KAgS2O7 [P-1] by DFT (r2SCAN) => n(O 2p) per atom summed over filled states 4.8, occupied O 2p band centre relative to the VBM -4.02 eV
MnGa2Se2S2 [C2] by DFT (r2SCAN) => electron effective mass at 13° from the c axis 0.96 m₀, m$_e$* (13° from a*) 1.9 m₀, electron effective mass along b 2.2 m₀
tetragonal SrCu$_4$P$_2$ [P4$_2$/mnm] by DFT (r2SCAN) => absolute value of the nuclear quadrupole coupling constant of copper 7.74 MHz, highest ν$_{NQR}$(Cu) 3.89 MHz, electric field gradient (EFG) V$_{zz}$ at phosphorus nuclei -7.25 ×10²¹ V/m², asymmetry parameter of the electric field gradient at P 0.59
monoclinic La$_6$PtP$_2$S$_3$ [C2/m] by r2SCAN+rVV10 => n(La 5d) per atom summed over filled states 2.0, n(La 4f) per atom summed over filled states 0.2, DOS-weighted average of E − E$_F$ over occupied La 4f states -2.65 eV, n(Pt 5d) per atom summed over filled states 8.9, DOS-weighted average of E − E$_F$ over occupied Pt 5d states -3.62 eV, n(P 3p) per atom summed over filled states 3.8
tetragonal palladium(II) selenide (PdSe) [P4$_2$/mbc] by DFT (r2SCAN) => energy separation between the two highest valence bands 0.00 eV
monoclinic (SeCl$_3$)(AsF$_6$) [P2$_1$/c] by r2SCAN+rVV10 => volume 18.1 Å3/atom [measured: volume = 19.31 Å³/atom (diffraction)]
Li2MnNpS4 [P2/m] by DFT (r2SCAN) => n-type DOS effective mass 14 m₀, effective conduction band density of states (300 K) 1.2e+21 cm⁻³, ΔE to next CB (same spin) 0.01 eV, valence-band hole effective mass 1.4 m₀, effective hole mass for density of states calculations 2.7 m₀, N$_V$ (300 K) 1.1e+20 cm⁻³
BaAu2Te2S6 [P-1] by r2SCAN+rVV10 => average electron effective mass 1.50 m₀
BaSnSe₂F [P4/nmm] by r2SCAN+rVV10 => L* (CIELAB colour) 61, CIELAB a* 1, color parameter b* -1, C* (CIELAB color) 1
hexagonal BaCaReN$_3$ [P6$_3$/mmc] by DFT (r2SCAN) => absolute value of the nuclear quadrupole coupling constant of calcium 3.87 MHz, highest ν$_{NQR}$(Ca) 0.830 MHz, electric field gradient (EFG) V$_{zz}$ at rhenium nuclei 80.5 ×10²¹ V/m², asymmetry parameter of the electric field gradient at Re 0.00, absolute value of the nuclear quadrupole coupling constant of rhenium 3775 MHz, highest ν$_{NQR}$(Re) 1133 MHz
monoclinic Ni$_5$Si$_2$ [C2/c] by DFT (r2SCAN) => ρλ along the worst axis 18.0 ×10⁻¹⁶ Ω m²
trigonal BaLaPuO$_6$ [P-31c] by r2SCAN+U => formation energy from the elements -2.97 eV atom⁻¹
orthorhombic Rb$_2$LiPuI$_5$ [Cmc2$_1$] by r2SCAN+U => average Bader volume of Rb 31.0 Å3, average Bader volume of Li 4.3 Å3, average Bader volume of Pu 26.7 Å3, average Bader volume of I 58.4 Å3
Ho2InGe2 [P4/mbm] by DFT (r2SCAN) => n(Ge 4s) per atom summed over filled states 1.3, DOS-weighted average of E − E$_F$ over occupied Ge 4s states -9.05 eV, n(Ge 4p) per atom summed over filled states 2.9, DOS-weighted average of E − E$_F$ over occupied Ge 4p states -3.21 eV
tetragonal CsCaBi [P4/nmm] by r2SCAN+rVV10 => average Bader volume of Cs 45.3 Å3, average Bader volume of Ca 17.3 Å3, average Bader volume of Bi 69.4 Å3
BaCaS2 [P4/nmm] by r2SCAN+rVV10 => ⟨q$_{Bader}$⟩(Ba) 1.43 e, ⟨q$_{Bader}$⟩(Ca) 1.55 e, ⟨q$_{Bader}$⟩(S) -1.49 e
Ba2PdInO6 [Fm-3m] by DFT (r2SCAN) => ⟨q$_{Bader}$⟩(Ba) 1.59 e, ⟨q$_{Bader}$⟩(Pd) 1.63 e, ⟨q$_{Bader}$⟩(In) 2.02 e, ⟨q$_{Bader}$⟩(O) -1.14 e
trigonal Nb$_5$S$_8$ [P312] by r2SCAN+rVV10 => net magnetization 0.03 μB/atom
CaCuScTe3 [P21/m] by r2SCAN+rVV10 => electron effective mass along b 0.30 m₀, electron effective mass m$_e$* along the a direction 0.35 m₀, electron effective mass perpendicular to the ab plane 14 m₀
tetragonal SrAg$_2$Sn$_2$ [I4/mmm] by DFT (r2SCAN) => ε″ (interband, 0.5 eV) 29, ε″ (interband, 0.75 eV) 38, ε″ (interband, 1 eV) 29, ε″ (interband, 1.25 eV) 16, ε″ (interband, 1.5 eV) 14, ε″ (interband, 2 eV) 5.2
trigonal TlSmSnBr$_6$ [P312] by r2SCAN+rVV10 => average electron effective mass 2.30 m₀
cubic terbium arsenide (TbAs) [Fm-3m] by DFT (r2SCAN) => reflectivity (450 nm) 35 %, reflectivity (550 nm) 35 %, reflectivity (633 nm) 36 %, reflectivity (650 nm) 37 %
monoclinic ZnV$_3$O(PO$_4$)$_3$ [P2$_1$] by r2SCAN+U => average Bader volume of Zn 11.5 Å3, average Bader volume of V 8.4 Å3, average Bader volume of P 2.8 Å3, average Bader volume of O 14.9 Å3
orthorhombic Sr$_3$Rh$_4$Sb$_4$ [Immm] by DFT (r2SCAN) => shear modulus 27.1 GPa, modulus of elasticity 73.0 GPa, Poisson ratio (ν) 0.34, density 7.20 g/cm^3, bulk modulus under hydrostatic loading 72.7 GPa, A^U 0.66
monoclinic TlAg$_2$TeBr$_8$ [P2/m] by r2SCAN+rVV10 => electric field gradient (EFG) V$_{zz}$ at thallium nuclei -18.7 ×10²¹ V/m², asymmetry parameter of the electric field gradient at Tl 0.49, electric field gradient (EFG) V$_{zz}$ at silver nuclei 2.76 ×10²¹ V/m², asymmetry parameter of the electric field gradient at Ag 0.27, electric field gradient (EFG) V$_{zz}$ at tellurium nuclei 4.46 ×10²¹ V/m², asymmetry parameter of the electric field gradient at Te 0.70
tetragonal SrIrGa [P4/nmm] by DFT (r2SCAN) => Drude plasma frequency 0.57 eV, Fermi-surface rms average of v$_F$ 1.85 ×10⁵ m/s, ρ$_{0λ}$ product 318 ×10⁻¹⁶ Ω m², smallest principal plasma frequency 0.45 eV, highest plasma frequency ω$_p$ in any direction 0.62 eV, electrical resistivity times electron mean free path (ρ·λ) for transport along the best axis 276 ×10⁻¹⁶ Ω m²
triclinic C$_{12}$H$_{32}$Se$_2$Si$_4$ [P-1] by r2SCAN+rVV10 => incompressibility 9 GPa
tetragonal CaCuAgSn$_2$ [I-4m2] by DFT (r2SCAN) => unscreened intraband plasma energy 5.59 eV, lowest principal unscreened plasma frequency 5.08 eV, lowest plasmon energy ħω_pl 11.86 eV, solar absorptance at zero transmittance 45 %, fraction of daylight transmitted by a 10-nm-thick film 36 %, spectral width of the indefinite-permittivity range 0.00 eV
Na3Tb2DyTe6 [C2/m] by hybrid DFT (HSE06) (remark: 4f levels left out) => calculated E$_g$ (direct) 2.42 eV, calculated E$_g$ (with SOC) 1.45 eV, calculated lowest direct bandgap including spin-orbit interaction 2.29 eV
tetragonal K$_2$MnFeCl$_6$ [I4/m] by r2SCAN+U shifted to the HSE06 gap => threshold energy for direct absorption of 1 per micrometer 4.18 eV, calculated absorption onset relative to the band gap 0.53 eV, threshold energy for direct absorption of 10 per micrometer 4.93 eV, direct optical absorption coefficient α at λ = 589 nm 0.00 per μm, ideal solar cell efficiency for a 0.5 μm thick absorber with direct absorption only 0.0 %
MnRh4Al3 [Pmmm] by DFT (r2SCAN) => shear modulus 112 GPa, modulus of elasticity 285 GPa, Poisson ratio (ν) 0.27, density 8.48 g/cm^3, bulk modulus under hydrostatic loading 204 GPa, A^U 0.04
rhombohedral barium hexafluoroplumbate (BaPbF$_6$) [R-3m] by r2SCAN shifted to the HSE06 gap => refractive index for 589 nm light polarised normal to the c axis 1.57, refractive index n$_c$ at 589 nm 1.62